Computed values

r2SCAN0 gives MnMg15Si8O32 (R-3m) a volume of 9.3 Å3/atom.

HSE06+D3 predicts that CdTlCl3 (Pnma) has a computed minimum direct band gap of 4.48 eV, a computed band gap in the presence of spin-orbit coupling of 3.86 eV, a theoretical density of 5.32 g/cm³ and a decomposition energy (negative if stable) of -35 meV per atom. In the lab, CdTlCl3 (phase not stated) shows a density of 5.31 g/cm³.

r2SCAN+rVV10 gives Rb3Se2H (P2_1/c) a bulk elastic modulus of 12 GPa.

B3LYP gives ordered Cd0.9375Zn0.0625Se (Im-3m) a theoretical density of 6.51 g/cm³ and a decomposition energy (negative if stable) of 254 meV per atom.

r2SCAN+rVV10 gives ScTlS2 (P6_3/mmc) a magnetic moment per atom of 0.00 μ_B/atom.

r2SCAN gives the (10-14) surface plane of perovskite WLaN3 a surface energy γ of 1.54 J m-2.

r2SCAN predicts that the (10-1) surface plane of ThTl2Te3 (C2/m) has a surface energy γ of 0.28 J m-2.

r2SCAN gives B4C (Cm) a computed band gap of 3.24 eV. In the lab, B4C (icosahedral, R-3m) shows a band gap of 2.0 eV.

r2SCAN+rVV10 predicts that the (011) surface plane of RhSe2Cl7 (P2_1/c) has a surface energy γ of 0.12 J m-2.

HSE06 gives Rh2O3(II)-type Ga2O3 a computed band gap of 4.30 eV. Experimentally, Ga2O3 (beta, monoclinic, C2/m) has a band gap of 4.85 eV.

r2SCAN predicts that Al2SrO4 (R-3m) has an E_form of -3.19 eV atom⁻¹. In the lab, Al2SrO4 (P21) shows a formation enthalpy of -2338.9 kJ/mol, or -3.463 eV/atom (298 K).

r2SCAN+rVV10 gives Ga2SiSe (I-42d) a theoretical density of 4.47 g/cm³, a decomposition energy (negative if stable) of 42 meV per atom and a cohesive energy of 3.69 eV atom⁻¹.